First-principles data

ScGaSe2Te in R3m | DFT (LDA) (remark: doubtful: the gap is so narrow that the bands may be crossed or inverted) | computed band gap 0.02 eV
NbMo₃S₆Se₂ in #6 | DFT (LDA) | computed band gap 0.00 eV
In2ScAlN4 in I-4 | hybrid DFT (HSE06) | computed band gap 2.78 eV
SnPtSe₄ (tin platinum selenide), two-dimensional structure, biaxial in-plane strain ε = +2% | DFT (PBEsol) | computed band gap 0.91 eV
Zn₂SnGeO₆ in #146, (101̄0) biaxial strain, ε = +3% | DFT (PBE) | computed band gap 0.80 eV
TiNbCN in #160, shear strain of +2.25% between the [11̄00] and [0001] directions | DFT (PBE) | computed band gap 0.00 eV
Al₃PSb₂ in #156, fixed Ga₃PSb₂ cell | hybrid DFT (HSE06) | computed band gap 1.03 eV
Hg2STe in P3m1, +1% biaxial strain in the (0001) plane, other dimensions held | hybrid DFT (HSE06) | computed band gap 0.00 eV
NaAuO₂ (sodium aurate) in #12 | DFT (PBE) | computed band gap 1.19 eV
Cs₂BiSbO₄ in #1 | HSE06@PBE | computed band gap 3.23 eV
CsAgO (cesium silver oxide) in #139, input structure in space group I4/m | DFT (PBEsol) | computed band gap 1.42 eV
Cu₂AgSn intermetallic in #225, (001) biaxial strain, ε = +0.75% | DFT (r2SCAN) | computed band gap 0.00 eV
Cs₄As₃Cl₃ in #8 | HSE06@PBE | computed band gap 1.03 eV
YGaN₂ (yttrium gallium nitride) in #156 | GW (G₀W₀@PBE) | computed band gap 1.54 eV
Cu2GeSe3 in Cm | hybrid DFT (HSE06) | computed band gap 0.00 eV [experiment: Cu2GeSe3 (Imm2): band gap 0.78 eV]
ZrCo₆Ge₆ (zirconium cobalt germanide) in #191 | DFT (r2SCAN) | computed band gap 0.00 eV
HfZrO₄ (hafnium zirconate) in #166 | HSE06@PBE | computed band gap 5.52 eV
W₂TeO₉ in #65 | HSE06@PBE | computed band gap 2.25 eV
perovskite caesium cadmium fluoride | GW (G₀W₀@PBE) | computed band gap 6.06 eV
L11 NiCu in R-3m, at 2 GPa | DFT (PBEsol) | computed band gap 0.00 eV
Pd₂Co₃Si₁₀ (palladium cobalt silicide) in #166 | DFT (r2SCAN) | computed band gap 0.00 eV
Si₃C in #160, [11̄00] axis strained uniaxially by -4.5% | PBE+D3(BJ) | computed band gap 0.00 eV
InGaS₂ (indium gallium sulfide) in #164, fixed InGaSe₂ cell | HSE06@PBE | computed band gap 1.18 eV
KLaSn2O6 in P4/mmm, at 7.5 GPa | HSE06@PBE | computed band gap 3.34 eV